DFT results

crystal	symmetry	case	method	volume [Å³ per atom]	lab value
MgNiAl₅	Pmmn	-	r²SCAN	16.1	-
Ba3Sc2P4	Pnma	-	r²SCAN	30.8	-
YAg₂ScO₄	P-3m1	-	r²SCAN	15.2	-
ClF₅	I4	-	r²SCAN	14.6	-
YCrMoN4	Pmmn	-	r²SCAN	11.4	-
columbite-type MgNb₂O₆	-	ISPIN = 1	r²SCAN	11.5	MgNb2O6 (Pbcn): volume = 11.31 Å³/atom (diffraction)
Cr₂SnSe₅	Cmc2₁	-	r2SCAN+U+rVV10	22.8	-
FePtSi₂	Pmn2₁	-	GGA-PBEsol	13.1	-
BeAl₂S₄	Pc	-	r2SCANh	19.3	-
NbBi₂Sb	C2/m	-	r2SCAN+rVV10	26.9	-
ZrRuF₈	Cmmm	-	r2SCAN+rVV10	12.6	-
SrSn₂O₅	Pbam	-	r²SCAN	14.0	-